Computed values

rutile SnO2, (101) face, 10.7 Å film by HSE06 → calculated energy gap 2.31 eV; vs experiment: bulk SnO2 (rutile, P42/mnm): band gap 3.8 eV (powder, UV-vis-NIR diffuse reflectance)
TlNi3O6 [C2/m, monoclinic], (010) face, 4.2 Å film by HSE06 → calculated energy gap 0.00 eV
Tl2ZnF4 [I4/mmm, tetragonal] by WC → calculated energy gap 3.48 eV
Hf4C2AsTe [P-6m2, hexagonal], (11-20) face, 8.6 Å film by r2SCAN → calculated energy gap 0.00 eV
CoNi2Cu [I4/mmm, tetragonal], (100) face, 7.0 Å film by mTASK → calculated energy gap 0.00 eV
RuRh5Al6 [Immm], (001) surface, 12.6 Å film by optB88-vdW → calculated energy gap 0.00 eV
CsH2I [Pmmn] by PBEsol → calculated energy gap 4.24 eV
Na2CdBr2Cl2 [Cmmm] by vdW-DF-C09 → calculated energy gap 3.19 eV